In the lab, MgF2 (sellaite, P42/mnm) shows a density of 3.18 g/cm³.
Task: estimate the r²SCAN result for fluorite-type magnesium difluoride.
Answer: lattice parameter a 4.904 angstrom, mass density 3.509 g/cm³, average nearest-neighbour interatomic distance 2.123 angstrom and average distance d_avg from Mg to the 8 nearest atoms 2.123 angstrom

Task: estimate the GGA-PBEsol result for germanium replacing aluminum (GeAl) in delafossite copper aluminum dioxide [R-3m] (under +0.8% of biaxial strain in the (0001) plane, 1 in 7).
Answer: lattice parameter a 2.874 angstrom, lattice constant c 17.16 angstrom, doped-site bond distance d_avg, averaged over the 6 nearest neighbours 1.946 angstrom and lattice volume change on a per-atom basis 1.622 %

Q: What does r²SCAN give for GaAs [P3m1]?
A: The lattice parameter a is 3.995 angstrom and the lattice constant c is 6.590 angstrom.

Task: estimate the GGA-PBE result for lead replacing niobium (PbNb) (site 2 of 4) in ordered NbW0.5Mo0.5 [Pmm2] (12.5% Pb).
Answer: lattice parameter a 3.236 angstrom, lattice parameter b 4.624 angstrom, lattice constant c 9.220 angstrom, doped-site bond distance d_avg, averaged over the 14 nearest neighbours 3.036 angstrom and lattice volume change on a per-atom basis 2.102 %

Task: estimate the GGA-PBE result for TaNbN2 [Pmma].
Answer: lattice parameter a 5.597 angstrom, lattice parameter b 2.978 angstrom and lattice constant c 5.152 angstrom

Q: What does GGA-PBEsol give for W2GeSi3 [Amm2]?
A: The lattice parameter a is 4.567 angstrom, the lattice parameter b is 4.571 angstrom, the lattice constant c is 7.910 angstrom, the mass density is 10.55 g/cm³, the average nearest-neighbour interatomic distance is 2.608 angstrom and the smallest interatomic separation is 2.588 angstrom.

As measured, GaCsS2 (C2/c) has a = 7.432, b = 12.22, c = 5.911 Å (powder, X-ray diffraction, on the paper's own axes).
Q: What does GGA-PBE give for GaCsS2-mC16 [C2/c]?
A: The lattice parameter a is 7.732 angstrom, the lattice parameter b is 12.39 angstrom, the lattice constant c is 6.006 angstrom, the mass density is 3.342 g/cm³, the average nearest-neighbour interatomic distance is 2.675 angstrom and the conventional unit-cell parameter β is 112.9 degrees.

When BaSi2 (P-3m1) is measured, a = 4.047, c = 5.33 Å (diffraction) and the density is 4.26 g/cm³ (high-pressure form, EuGe2 type).
Q: What does GGA-PBE give for trigonal barium silicide [P-3m1]?
A: The lattice parameter a is 4.071 angstrom, the lattice constant c is 5.342 angstrom, the mass density is 4.191 g/cm³, the average nearest-neighbour interatomic distance is 2.735 angstrom and the smallest interatomic separation is 2.448 angstrom.

Task: estimate the GGA-PBE result for ordered Sc0.8Ga0.2N [R-3m].
Answer: lattice parameter a 3.170 angstrom and lattice constant c 38.35 angstrom

Q: What does GGA-PBE give for CdZn3O4 [Cm]?
A: The lattice parameter a is 12.36 angstrom, the lattice parameter b is 3.352 angstrom and the lattice constant c is 11.73 angstrom.

Q: What does PBE+D3(BJ) give for Sb substituting for Te (site 4 of 8) in WMoTe4 [Pm] (1 in 16)?
A: The lattice parameter a is 6.304 angstrom, the lattice parameter b is 3.469 angstrom, the lattice constant c is 13.19 angstrom, the doped-site bond distance d_avg, averaged over the 3 nearest neighbours is 2.751 angstrom and the lattice volume change on a per-atom basis is -1.181 %.

Q: What does GGA-PBEsol give for VGe2Sb [R3m]?
A: The lattice parameter a is 3.632 angstrom, the lattice constant c is 20.10 angstrom, the mass density is 6.897 g/cm³, the average nearest-neighbour interatomic distance is 2.571 angstrom and the smallest interatomic separation is 2.519 angstrom.

Task: estimate the GGA-PBEsol result for AgNi [Pm-3m].
Answer: lattice parameter a 2.996 angstrom, mass density 10.29 g/cm³, average nearest-neighbour interatomic distance 2.595 angstrom and smallest interatomic separation 2.595 angstrom

When PtSe2 (P-3m1) is measured, a = 3.732, c = 5.072 Å (CdI2 type) and the density is 9.53 g/cm³.
Task: estimate the PBE+D3(BJ) result for CdI2-type platinum(IV) selenide.
Answer: lattice parameter a 3.772 angstrom, lattice constant c 4.820 angstrom, mass density 9.871 g/cm³, average nearest-neighbour interatomic distance 2.526 angstrom and mean interlayer distance 4.820 angstrom

Q: What does r²SCAN give for CdO [P42/mnm]?
A: The lattice parameter a is 6.095 angstrom and the lattice constant c is 3.658 angstrom.

Q: What does GGA-PBE give for silicon replacing antimony (SiSb) (next to 3 Al and 1 Ga) in ordered Ga0.5Al0.5Sb [R3m] (1 in 14)?
A: The lattice parameter a is 4.365 angstrom, the lattice constant c is 21.45 angstrom, the doped-site bond distance d_avg, averaged over the 4 nearest neighbours is 2.456 angstrom and the lattice volume change on a per-atom basis is -2.026 %.

Q: What does GGA-PBEsol give for palladium replacing platinum (PdPt) in NiPtCo [P4/nmm] (25% Pd)?
A: The lattice parameter a is 2.625 angstrom, the lattice constant c is 10.49 angstrom, the doped-site bond distance d_avg, averaged over the 12 nearest neighbours is 2.618 angstrom and the lattice volume change on a per-atom basis is -0.413 %.

Task: estimate the GGA-PBEsol result for hafnium replacing tungsten (HfW) in WGeSi [I4mm] (1 in 9).
Answer: lattice parameter a 3.272 angstrom, lattice constant c 8.079 angstrom, doped-site bond distance d_avg, averaged over the 10 nearest neighbours 2.710 angstrom and lattice volume change on a per-atom basis 1.735 %

Q: What does GGA-PBEsol give for lead replacing platinum (PbPt) in L12-ordered PtFe3 (1 in 8)?
A: The lattice parameter a is 3.687 angstrom, the doped-site bond distance d_avg, averaged over the 12 nearest neighbours is 2.665 angstrom and the lattice volume change on a per-atom basis is 1.090 %.

Q: What does r²SCAN give for vanadium replacing tungsten (next to 4 Mo and 4 W) in ordered W0.5Mo0.5 [C2/m] (1 in 12)?
A: The lattice parameter a is 9.960 angstrom, the lattice parameter b is 3.152 angstrom, the lattice constant c is 8.927 angstrom, the doped-site bond distance d_avg, averaged over the 8 nearest neighbours is 2.718 angstrom and the lattice volume change on a per-atom basis is -0.672 %.

Q: What does r²SCAN give for Ag3Zn [P63/mmc]?
A: The lattice parameter a is 5.723 angstrom and the lattice constant c is 4.649 angstrom.

Task: estimate the GGA-PBE result for gallium replacing silicon (GaSi) (next to 3 Si and 1 Sn) in ordered Si0.5Ge0.25Sn0.25 [P3m1] (12.5% Ga).
Answer: lattice parameter a 4.076 angstrom, lattice constant c 6.905 angstrom, doped-site bond distance d_avg, averaged over the 4 nearest neighbours 2.508 angstrom and lattice volume change on a per-atom basis 0.414 %

Q: What does GGA-PBEsol give for phosphorus replacing selenium (PSe) in clausthalite (lead monoselenide) (1 in 16)?
A: The lattice parameter a is 6.072 angstrom, the doped-site bond distance d_avg, averaged over the 6 nearest neighbours is 2.922 angstrom and the lattice volume change on a per-atom basis is -1.285 %.

Task: estimate the GGA-PBEsol result for ordered Ga0.5Al0.5P [P3m1].
Answer: lattice parameter a 3.847 angstrom, lattice constant c 6.333 angstrom, mass density 3.245 g/cm³, average nearest-neighbour interatomic distance 2.360 angstrom and average distance d_avg from Ga to the 4 nearest atoms 2.361 angstrom